Computed values

Q: What does r2SCAN meta-GGA give for the (1 0 0) facet of NbSn2 (space group I4/mmm) (slab thickness = 5.4 Å)?
A: The surface energy is 1.28 J/m2.

Q: What does HISS give for a neutral Ga vacancy (V_Ga) (next to 1 Ga, 2 S and 1 Se) in a sheet of ordered GaSe0.5S0.5 (simulation box of 32 atoms) (remark: doubtful)?
A: The electron affinity is 6.15 eV.

Task: estimate the MACE-MPA-0 (machine-learned potential) result for ordered ZnTa1.5Nb0.5N4 (space group R-3m).
Answer: formation energy -0.79 eV/atom

Task: estimate the HLE16 result for the (1 0 0) facet of SrCaMgAsSb (space group Cmc2_1) (slab thickness = 6.7 Å).
Answer: ionization energy 4.11 eV

Task: estimate the r2SCAN+rVV10 result for Pb substituting for In (Pb_In) in In2Ga2SnO8 (space group P-1) (1/4 substitution).
Answer: computed widest gap near the Fermi level 1.049 eV and computed gap between filled and empty levels 0.000 eV

Q: What does GGA-PBEsol give for a neutral O vacancy (V_O) (next to 2 Ir and 1 Mo) in MoIr3O8 (space group R-3) (simulation box of 24 atoms)?
A: The density of states within about 0.4 eV of the Fermi level is 0.409 states/eV per atom.

Q: What does HSE06 hybrid DFT give for ordered Sn0.25Si0.75O2 (space group P3m1)?
A: The hole mass (harmonic mean over directions) is 2.131 m_e.

Task: estimate the optPBE-vdW result for cadmium chloride (space group Fdd2).
Answer: mean electron effective mass 0.46 m_e

Q: What does GGA-PBEsol give for the (0 1 0) facet of PdNiAu2Sn6 (space group P2_1/c) (slab thickness = 9.6 Å)?
A: The density of states within about 0.2 eV of the Fermi level is 0.491 states/eV per atom.

Q: What does SevenNet-0+D3(BJ) (machine-learned potential) give for Hf substituting for Bi (Hf_Bi) in SrBi2O6 (space group P-31m) (1/6 substitution)?
A: The substitution energy is -6.78 eV.

Task: estimate the MACE-MPA-0 (machine-learned potential) result for Y2ScGa3O9 (space group P6_3).
Answer: shear modulus (Hill average) 76.08 GPa, Young's modulus (Hill average) 197.4 GPa, highest zone-centre vibration of the computed cell 670.5 cm⁻¹, energy of mixing from YGaO3 and ScGaO3 in the P63cm structure -2.072 meV/atom, Poisson's ratio (Hill average) 0.297 and longitudinal speed of sound in a polycrystal 7.111 km/s

Q: What does r2SCAN meta-GGA give for the (1 0 0) facet of SrAu2P (space group I-4m2) (slab thickness = 4.3 Å)?
A: The density of states within about 0.2 eV of the Fermi level is 0.455 states/eV per atom.

Q: What does sX-LDA give for the (100) surface of Li2WO4-IV (space group C2/c) (9.8 Å film)?
A: The computed smallest direct gap is 4.968 eV.

Q: What does r2SCAN meta-GGA give for Al substituting for Zn (Al_Zn) (next to 2 Se and 2 Te) in ordered Hg0.5Zn0.5Se0.5Te0.5 (space group P1) (1/8 substitution)?
A: The lattice constant a is 4.365 Å, the lattice constant b is 7.480 Å, the lattice constant c is 7.561 Å, the mean distance from the doped site to its 4 nearest neighbours is 2.535 Å and the change in volume per atom is 1.254 %.

Q: What does HSE06 hybrid DFT give for Si4CSn2Ge (space group P-4m2)?
A: The density of states within about 0.4 eV of the Fermi level is 0.145 states/eV per atom.

Task: estimate the r2SCAN meta-GGA result for CdCuBi4S8 (space group C2/m).
Answer: formation energy -0.43 eV/atom

Q: What does GGA-PBEsol give for Pd3Ni7 (space group C2/m) (remark: without LO-TO splitting)?
A: The highest zone-center phonon frequency is 275 cm-1.

Q: What does vdW-DF-cx give for the (0 0 1) facet of Ca3Mg4 (space group I4/mmm) (slab thickness = 14.7 Å) (remark: doubtful)?
A: The density of states within about 0.2 eV of the Fermi level is 0.574 states/eV per atom.

Measurements on Si (Fd-3m) find a volume of 20.02 Å³/atom (300 K, diffraction).
Task: estimate the PET-OMat-S (machine-learned potential) result for hexagonal diamond silicon.
Answer: volume 20.4 Å³/atom

Task: estimate the SCAN result for Bi substituting for Cd (Bi_Cd) in chalcopyrite cadmium tin arsenide (space group I-42d) (1/8 substitution) (remark: doubtful: it includes the strain energy of another functional's geometry).
Answer: substitution energy 1.83 eV

Q: What does HSE06 hybrid DFT give for Zr substituting for In (Zr_In) in zinc-blende indium antimonide (space group F-43m) (1/16 substitution) (remark: doubtful: it includes the strain energy of another functional's geometry)?
A: The substitution energy is 1.02 eV.

Task: estimate the WC result for SrClBr (space group Pm).
Answer: computed widest gap near the Fermi level 4.889 eV and computed gap between filled and empty levels 4.889 eV

Q: What does r2SCAN meta-GGA give for a neutral S vacancy (site 2 of 4) in TaNb2ReS8 (space group Imm2) (24-atom cell)?
A: The density of states within about 0.4 eV of the Fermi level is 0.238 states/eV per atom.

Task: estimate the PET-OMat-S (machine-learned potential) result for TaWMo2C4 (space group P3m1).
Answer: elastic constant C44 195.9 GPa, Poisson's ratio (Hill average) 0.238, longitudinal speed of sound in a polycrystal 7.285 km/s, transverse speed of sound in a polycrystal 4.273 km/s and elastic Debye temperature 639.5 K

Q: What does r2SCAN meta-GGA give for the (100) surface of RuRh8 (space group I4/mmm) (16.0 Å film)?
A: The surface energy is 2.66 J/m2.

Task: estimate the r2SCAN meta-GGA result for the (0 0 1) facet of silver tellurite (space group P2_1/c) (slab thickness = 10.8 Å).
Answer: electron affinity 3.22 eV

Q: What does r2SCAN+rVV10 give for the (100) surface of Zr2N2O (space group I4/mmm) (6.0 Å film)?
A: The ionization energy is 4.77 eV.

Q: What does rev-vdW-DF2 give for Hf3Zr2MnGaSb2 (space group Amm2) (remark: doubtful: it includes the strain energy of another functional's geometry)?
A: The energy of mixing from Hf3Zr3GaSb2 and Hf3Mn3GaSb2 in the P-62m structure is 54.21 meV/atom.

Task: estimate the GGA-PBEsol result for Ag substituting for Ru (Ag_Ru) in VRuCoNi (space group Pmmm) (25% Ag doping).
Answer: density of states within about 0.4 eV of the Fermi level 0.885 states/eV per atom, spin polarisation near the Fermi level -8.86 %, net spin moment of the cell 2.143 μB and largest spin moment on one atom 0.571 μB

As measured, bulk PbO2 (β, P42/mnm) has an optical gap of 1.7 eV.
Task: estimate the HISS result for the (1 1 0) facet of lead dioxide (space group C2/m) (slab thickness = 8.8 Å).
Answer: computed band gap 1.91 eV

Q: What does r2SCAN meta-GGA give for ordered Hf4Al1.5Ga0.5S (space group P1)?
A: The computed band gap is 0.00 eV.

Task: estimate the HSE06+D3 result for a 2D sheet of CdAt2 (space group P-3m1) (1 ML).
Answer: cleavage energy 0.15 J/m2